Calculated properties

Q: What does PBEsol give for Sr2HfTiO6 [I4/m]?
A: The average high-frequency dielectric constant is 5.251, the static refractive index n(0) averaged over directions is 2.292 and the birefringence Δn (n_e − n_o) is 0.018.

Q: What does r²SCAN+rVV10 give for PtIr2NiSi4 [Pm]?
A: The computed bandgap energy is 0.00 eV.

Q: What does PBE give for cubic SrTiO3 [Pm-3m] (+2% uniaxial strain along [001]) (remark: without LO-TO splitting)?
A: The maximum zone-center phonon frequency (no LO-TO splitting) is 510 cm^-1.
Experimentally, unstrained SrTiO3 (cubic perovskite, Pm-3m) has a highest zone-centre phonon of 544 cm⁻¹ (single crystal, 300 K, infrared ellipsometry).

Task: estimate the r²SCAN result for Fe3MnSiO7 [P6_3].
Answer: highest spin magnetic moment among all atomic sites 3.660 Bohr magnetons

Task: estimate the PET-OMat-S (machine-learned potential) result for CoNbSi2 [Pmmm].
Answer: mean atomic volume 13.4 Å³ per atom

Task: estimate the PBEsol result for D019 Fe3Sn (spin-polarized, FM).
Answer: net magnetic moment μ 1.72 μB/atom
As measured, Fe3Sn (P63/mmc) has a saturation moment per atom of 1.7 μB (single crystal, 2 K, SQUID magnetometry).

Q: What does SevenNet-l3i5 (machine-learned potential) give for Sc4PO4Cl [C2/m]?
A: The Voigt–Reuss–Hill shear modulus is 31.98 GPa and the Hill-averaged Young's modulus is 84.62 GPa.

Task: estimate the r²SCAN+rVV10 result for BaFe2TiO6 [R3].
Answer: net magnetic moment μ 0.00 μB/atom

Task: estimate the PET-OMat-S+D3(BJ) (machine-learned potential) result for Al4As3P [P-43m].
Answer: lowest optical-branch frequency at the BZ center (negative for an imaginary mode) 90.76 cm^-1

Task: estimate the TPSS result for HfZrWC [P-6m2] (-3% uniaxial strain along [0001]).
Answer: mean density of states in a window of roughly ±0.2 eV centred on E_F 0.862 states/eV per atom

Q: What does PBEsol give for B27 iron monoboride (-1.6% (001) biaxial strain)?
A: The net magnetic moment μ is 0.55 μB/atom.
Experiment gives unstrained FeB (beta-FeB type, Pnma) a saturation moment per atom of 0.55 μB (4 K, magnetometry).

Q: What does PBEsol give for Hf4ZrN5 [I4/mmm]?
A: The a is 3.182 Å, the unit-cell parameter c is 22.56 Å, the ρ is 12.73 g/cc and the mean NN distance is 2.242 Å.